[HSE06+D3(BJ)] CuPS4 [P-1]: hole mass (harmonic mean over directions) = 1.429 m_e, shear modulus (Hill average) = 8.19 GPa, Young's modulus (Hill average) = 21.60 GPa, Poisson's ratio (Hill average) = 0.319
[DFT (PBEsol)] Zn4AgAu3 [R-3m], pressure: 10 GPa (remark: without LO-TO splitting): highest zone-center phonon frequency = 189 cm-1
[r2SCAN+SOC] Pt5IrNb2 [I4/mmm], -2% [100] uniaxial strain: density of states within about 0.2 eV of the Fermi level = 0.881 states/eV per atom, energy relative to the unstrained cell = 6.731 meV/atom, uniaxial stress, positive in tension = -7.268 GPa
[r2SCAN+SOC] ReB3 [R-3m]: density of states within about 0.2 eV of the Fermi level = 0.320 states/eV per atom
[r2SCAN+rVV10] LiNiTe2 [R-3m]: volume = 21.2 Å³/atom
[HSE12s] Sn2AgNi2Pd [Cmmm], under biaxial strain of +2.4% in the (100) plane: volume = 17.9 Å³/atom
[optB86b-vdW] SnAg2STe2 [Cmc21] (remark: doubtful: it includes the strain energy of another functional's geometry): formation energy = -0.12 eV/atom
[r2SCAN meta-GGA] SnPdY2 [Amm2]: formation energy = -0.88 eV/atom
[HSE06 hybrid DFT] HgNaRb2F6 [Fm-3m]: formation energy = -2.12 eV/atom
[SevenNet-0 (machine-learned potential)] CdPb3S2Se2 [R3m]: volume = 26.8 Å³/atom
[r2SCAN meta-GGA] Pd2Cl5F3 [Cm], under biaxial strain of -1.2% in the (001) plane: longest distance from Pd to its first shell of neighbours = 2.445 Å, strain normal to the (001) plane = 1.342 %
[PET-OMat-S (machine-learned potential)] Al2CuNiCo [P3m1]: formation energy = -0.27 eV/atom
[r2SCAN meta-GGA] VNb5N3 [Cm]: formation energy = -1.03 eV/atom
[r2SCAN+SOC] T′-La2CuO4 [I4/mmm], -0.75% biaxial strain in the (100) plane: density of states within about 0.2 eV of the Fermi level = 0.110 states/eV per atom, energy relative to the unstrained cell = 0.953 meV/atom, mean in-plane stress, positive in tension = -1.599 GPa
[r2SCAN meta-GGA] Bi3RuCo5Mn3 [Imm2]: mean distance from Co to its 8 nearest neighbours = 2.665 Å
[OFR2] L12 Pd3Ti: volume = 14.5 Å³/atom; vs experiment: volume 13.94 Å³/atom (diffraction)
[r2SCAN meta-GGA] YGa2Si2 [C2/m]: formation energy = -0.21 eV/atom
[r2SCAN meta-GGA] In2WTi5 [I4/mmm]: calculated band gap = 0.00 eV
[DFT (PBEsol)] NbLi2SbO6 [R-3]: bulk modulus = 148 GPa
[B3LYP] CaH4Se2Br2 [C2/m]: calculated band gap = 4.62 eV
[HISS] Al3CuRh2 [Cmmm]: lowest optical phonon at the zone centre (negative if imaginary) = 76.21 cm⁻¹
[DFT (PBEsol)] Cd4BeTe5 [R3m]: volume = 31.7 Å³/atom
[TM] Sc3MnPb2 [P-3m1] (remark: doubtful: it includes the strain energy of another functional's geometry): energy of mixing from Sc2Pb and Mn2Pb in the P63/mmc structure = -40.32 meV/atom
[DFT (PBEsol)] Sr4Se3Te [I4/mmm]: hole mass (harmonic mean over directions) = 0.381 m_e, shear modulus (Hill average) = 26.87 GPa, Young's modulus (Hill average) = 66.53 GPa, elastic constant C11 = 99.54 GPa, elastic constant C12 = 13.13 GPa
[mBEEF] Cd2Mg2Se2TeS [P1]: volume = 28.3 Å³/atom
[r2SCANh] FeLaCa2O6 [Fm-3m] (remark: not the ground state): volume = 13.7 Å³/atom
[DFT (PBEsol)] Ga2Hg2Cu2TeS5 [P1]: volume = 21.8 Å³/atom
[PBEsol+DMFT] Ag2RuZr [I4/mmm]: calculated band gap = 0.00 eV
[DFT (PBEsol)] In3Ga3Sb5As [P3m1]: shear modulus (Hill average) = 24.49 GPa, Young's modulus (Hill average) = 62.84 GPa, elastic constant C11 = 83.83 GPa, elastic constant C12 = 31.72 GPa, elastic constant C13 = 27.77 GPa, elastic constant C33 = 92.05 GPa
[r2SCAN meta-GGA] Ga2Mg2Ca [I4/mmm]: formation energy = -0.36 eV/atom
[DFT-LDA] ZrHf3O8 [I-42m] (remark: doubtful: it includes the strain energy of another functional's geometry): energy of mixing from HfO2 and ZrO2 in the P42/nmc structure = 0.194 meV/atom
[r2SCAN meta-GGA] Ga2Al3PAs4 [Imm2]: calculated smallest direct gap = 1.775 eV